lithium bromide [No. 216]
functional: r²SCAN
G_VRH: 7.03 GPa
VRH Young's modulus: 18.96 GPa
energy relative to the rock-salt phase: 2.29 meV per atom
isotropic Poisson ratio (VRH): 0.348
polycrystalline longitudinal sound velocity: 3.253 km s⁻¹
observed: LiBr (Fm-3m): Poisson's ratio = 0.256 (298 K, isotropic value quoted from compiled elastic data); LiBr (NaCl structure, Fm-3m): Young's modulus = 37.67 GPa (polycrystal, 298 K, Voigt-Reuss-Hill average of single-crystal constants, from single-crystal elastic constants); LiBr (rock salt, Fm-3m): shear modulus = 14.7 GPa (300 K, Hill average of single-crystal elastic constants, ultrasonic pulse), longitudinal speed of sound = 3.624 km/s (295 K, Hill average of single-crystal elastic constants, ultrasonic pulse)

TlKCl₂ [No. 164], on the lattice of KTlBr2
functional: GGA-PBEsol
G_VRH: 6.31 GPa
VRH Young's modulus: 15.70 GPa
elastic tensor component C11: 17.94 GPa
elastic tensor component C12: 6.19 GPa
elastic tensor component C13: 4.62 GPa

Mn3Co2O5 [R-3m]
functional: rigid-ion Morse (force field)
G_VRH: 81.36 GPa
VRH Young's modulus: 204.3 GPa
elastic tensor component C11: 246.9 GPa
elastic tensor component C12: 88.36 GPa
elastic tensor component C13: 82.13 GPa
elastic tensor component C33: 255.9 GPa

AlGa₃As₂Sb₂ [No. 8]
functional: GGA-PBEsol
G_VRH: 35.24 GPa
VRH Young's modulus: 88.31 GPa
isotropic Poisson ratio (VRH): 0.253
Vickers hardness HV from an empirical formula: 5.322 GPa
polycrystalline longitudinal sound velocity: 4.570 km s⁻¹

Sn₂NiPtHf₂ [No. 160]
functional: MACE-MPA-0 (machine-learned potential)
G_VRH: 62.14 GPa
VRH Young's modulus: 162.1 GPa
elastic tensor component C11: 222.1 GPa
elastic tensor component C12: 99.92 GPa
elastic tensor component C13: 94.28 GPa
elastic tensor component C33: 222.6 GPa

Al₂GaAs₃ [No. 156]
functional: PET-OMat-S (machine-learned potential)
G_VRH: 39.94 GPa
VRH Young's modulus: 99.21 GPa

ordered Sn₀.₁₂₅Si₀.₈₇₅ [No. 6]
functional: DFT-LDA
G_VRH: 56.95 GPa
VRH Young's modulus: 140.3 GPa

HgCs₂Se [No. 225], on the lattice of Cs2HgTe
functional: vdW-DF-C09
G_VRH: 6.39 GPa
VRH Young's modulus: 16.39 GPa
elastic tensor component C11: 16.18 GPa
elastic tensor component C12: 10.79 GPa
elastic tensor component C44: 11.24 GPa